Simulation summary

Rb3ZnF5 (P4/mmm) | HSE06 | calculated smallest direct gap: 7.50 eV
Cs2PaUO6 (Fm-3m) | HSE06 | calculated smallest direct gap: 3.82 eV | ρ: 8.16 g/cm^3
KAu2As (I41/amd) | HSEsol | calculated smallest direct gap: 0.99 eV | ρ: 6.54 g/cm^3 | formation energy with respect to competing phases: 66 meV atom⁻¹
KCrSe2 (R-3m) | HSE06 | calculated smallest direct gap: 2.18 eV
BaFe2(PO4)2 (P-1) | r2SCAN | calculated smallest direct gap: 0.80 eV; vs experiment: BaFe2(PO4)2 (R-3): optical gap = 1.5 eV (optical spectroscopy)
MgCd2WO6 (R3) | r²SCANh | calculated smallest direct gap: 3.95 eV | ρ: 7.63 g/cm^3 | formation energy with respect to competing phases: 21 meV atom⁻¹
Cs2KInBr6 (Fm-3m) | HSE06 | calculated smallest direct gap: 3.77 eV
NaV2HSe2 (C2/m) | HSE06 | calculated smallest direct gap: 1.97 eV | ρ: 4.26 g/cm^3
Li2PdSb2 (P21/c) | HSE06 | calculated smallest direct gap: 0.84 eV
FeSbOF6 (Cc) | r²SCAN+U | calculated smallest direct gap: 3.35 eV
Zr3N2Se2Br2 (C2/m) | HSE06 | calculated smallest direct gap: 1.41 eV
Pb(OH)2 (Pna21) | HSE06 | calculated smallest direct gap: 4.77 eV
CaPb3Se4 (Pm-3m) | HSE06 | calculated smallest direct gap: 0.73 eV
Ti3Se2S2Cl4 (P2/m) | HSEsol | calculated smallest direct gap: 0.49 eV | ρ: 3.31 g/cm^3 | formation energy with respect to competing phases: 28 meV atom⁻¹
CsTlHfO3 (Cmcm) | HSE06 | calculated smallest direct gap: 4.07 eV
GeNBr (Pca21) | HSE06 | calculated smallest direct gap: 3.99 eV | ρ: 4.05 g/cm^3 | formation energy with respect to competing phases: 2 meV atom⁻¹